Calculated properties

crystal & symmetry & system & observed & functional & remark & result \\
\hline
monoclinic ordered PbSe$_{0.25}$Te$_{0.75}$ & C2/m & - & - & BEEF-vdW & - & calculated largest eigenvalue gap in the neighborhood of the Fermi level 0.642 eV; calculated energy of the lowest unoccupied state relative to the highest occupied state 0.642 eV \\
orthorhombic CsCuS & Cmcm & Vac$_{\mathrm{Cs}}^{×}$, simulation box of 36 atoms & - & DD-r2SCANH & doubtful: the k-mesh, or the interpolation on it, may be too coarse & calculated largest eigenvalue gap in the neighborhood of the Fermi level 2.387 eV \\
monoclinic Cd$_{6}$S$_{2}$Se$_{3}$Te & Cm & - & - & GW (G0W0 from r2SCAN) & - & calculated largest eigenvalue gap in the neighborhood of the Fermi level 1.106 eV; calculated energy of the lowest unoccupied state relative to the highest occupied state 1.106 eV \\
CsLiHgSe2 & I-4m2 & Mg substituting for Li, 1 in 5 & - & DFT (LDA) & - & calculated largest eigenvalue gap in the neighborhood of the Fermi level 0.721 eV; calculated energy of the lowest unoccupied state relative to the highest occupied state 0.000 eV \\
wurtzite ZnSe & P6$_{3}$mc & Pt$_{\mathrm{Zn}}$, 1 of 18 replaced & undoped ZnSe (wurtzite, P63mc): band gap 2.8 eV (300 K, direct) & DFT (LDA) & - & calculated largest eigenvalue gap in the neighborhood of the Fermi level 0.392 eV; calculated energy of the lowest unoccupied state relative to the highest occupied state 0.000 eV \\
Al6P4AsSb & Pm & - & - & hybrid DFT (HSE06) & - & calculated largest eigenvalue gap in the neighborhood of the Fermi level 1.246 eV; calculated energy of the lowest unoccupied state relative to the highest occupied state 1.246 eV \\
Bi2O2Se & I4/mmm & - & - & r2SCANh & - & calculated largest eigenvalue gap in the neighborhood of the Fermi level 1.277 eV; calculated energy of the lowest unoccupied state relative to the highest occupied state 1.277 eV \\
Cs2ThBr5I & I4mm & - & - & DD-RSH-CAM & - & calculated largest eigenvalue gap in the neighborhood of the Fermi level 6.372 eV; calculated energy of the lowest unoccupied state relative to the highest occupied state 6.372 eV \\
Cd5ZnSe5Te & P3 & - & - & EV93 & - & calculated largest eigenvalue gap in the neighborhood of the Fermi level 1.215 eV; calculated energy of the lowest unoccupied state relative to the highest occupied state 1.215 eV \\
M'-type YTaO$_{4}$ & - & - & optical gap 5.1 eV (at an unstated temperature, from absorption and luminescence, on a powder) & evGW@r2SCAN & - & calculated largest eigenvalue gap in the neighborhood of the Fermi level 6.442 eV; calculated energy of the lowest unoccupied state relative to the highest occupied state 6.442 eV \\
cubic SrTiO$_{3}$ & Pm$\bar{3}$m & Zn$_{\mathrm{Ti}}$, 1 of 8 replaced & undoped SrTiO3 (Pm-3m): band gap 3.2 eV (bulk) & MS0 & doubtful: the moment doesn't fit the electron count, so bands are partly filled on this k-mesh & calculated largest eigenvalue gap in the neighborhood of the Fermi level 1.888 eV; calculated energy of the lowest unoccupied state relative to the highest occupied state 0.000 eV \\
GaAlTe2 & P-6m2 & - & - & HSE06+D3(BJ) & - & calculated largest eigenvalue gap in the neighborhood of the Fermi level 1.195 eV; calculated energy of the lowest unoccupied state relative to the highest occupied state 1.195 eV \\
triclinic ordered GaP$_{0.5}$Sb$_{0.5}$ & P1 & Al$_{\mathrm{Ga}}$ (site 4 of 6), 1 of 12 replaced & - & hybrid DFT (HSE06) & - & calculated largest eigenvalue gap in the neighborhood of the Fermi level 0.857 eV; calculated energy of the lowest unoccupied state relative to the highest occupied state 0.857 eV \\
KAuI4O12 & P1 & Sn substituting for I (site 3 of 4), 12.5% Sn & - & CAM-B3LYP & doubtful & calculated largest eigenvalue gap in the neighborhood of the Fermi level 4.220 eV \\
hexagonal delafossite YCuO$_{2}$ & - & - & YCuO2 (phase not stated): optical gap 3.5 eV & DSH & - & calculated largest eigenvalue gap in the neighborhood of the Fermi level 4.937 eV; calculated energy of the lowest unoccupied state relative to the highest occupied state 4.937 eV \\
LiMgCl2Br & P21/m & neutral Mg vacancy, 30-atom cell & - & vdW-DF-cx & - & calculated largest eigenvalue gap in the neighborhood of the Fermi level 3.348 eV; calculated energy of the lowest unoccupied state relative to the highest occupied state 1.085 eV \\